Computed values

crystal; symmetry; system; theory; remark; result; measured
Ni4CoSi10; Immm, #71; -; PBEsol; -; "modulus of rigidity (Hill average) 67.62 GPa; Hill-averaged Young's modulus 178.2 GPa"; -
Pd2SiGe; Pmc21; -; PBEsol; -; DOS near E_F (about ±0.2 eV) 0.250 states/eV per atom; -
zinc-blende SiC; -; +1.5% biaxial strain in the (001) plane; PBE0; -; computed direct gap E_g,dir 6.384 eV; unstrained SiC (3C, F-43m): smallest direct gap = 6.0 eV (298 K)
BiTl3F6; Fm-3m, #225; at 0.5 GPa; PBE; -; cell volume per atom 23 Å^3/atom; -
InSc3N4; Pm-3m, #221; at 10 GPa; MACE-MPA-0 (machine-learned potential); -; cell volume per atom 11 Å^3/atom; -
Pb5STe4; I4/mmm, #139; +3.38% shear strain between [001] and [100]; PW91; -; computed direct gap E_g,dir 0.459 eV; -
Cs2Te3; Cmc21, #36; +0.75% shear strain between [100] and [010]; PET-OMAD-S (machine-learned potential); -; "E_strained − E_unstrained 0.054 meV per atom; shearing stress 0.053 GPa"; -
MgZn3O4; Pmm2; at 20 GPa; PBE; -; cell volume per atom 11 Å^3/atom; -
Cs2GeI6; Fm-3m, #225; -; PBE; -; cell volume per atom 42 Å^3/atom; -
ZnSn2CaO4; I4mm, #107; +1% biaxial strain in the (001) plane; PBE+D3(BJ); -; strain perpendicular to the (001) plane -1.508 %; -
Mo2W; C2/m, #12; +2% biaxial strain in the (001) plane, other dimensions held; PBE; -; computed band gap 0.0 eV; -
Sc3GaN4; P-43m, #215; -; PBE; -; "modulus of rigidity (Hill average) 47.18 GPa; Hill-averaged Young's modulus 127.5 GPa; second-order elastic constant C11 178.2 GPa; second-order elastic constant C12 125.6 GPa; second-order elastic constant C44 69.77 GPa"; -
MnSe; R-3m, #166; -; SCAN; -; net magnetic moment μ 0.0 μB per atom; -
NbAs; I41md, #109; -; PBEsol; -; "second-order elastic constant C44 91.98 GPa; Hill-averaged Poisson ratio 0.273; longitudinal sound velocity v_l (polycrystalline) 6.129 km/s; transverse wave speed c_T in a polycrystalline solid 3.424 km/s; Θ_D (elastic) 439.6 K"; Debye temperature = 450 K (Weyl semimetal phase, single crystal, calorimetric, thermal relaxation calorimetry)
Ca2FeSbO6; P21/m; +4.5% biaxial strain in the (100) plane; PBE; not the ground state; net magnetic moment μ 0.5 μB per atom; -
SiGe; Imm2; -1.6% uniaxial strain along [100]; PBEsol; doubtful: the gap is so narrow that the bands may be inverted; hole effective mass (harmonic mean over directions) 0.146 mₑ; -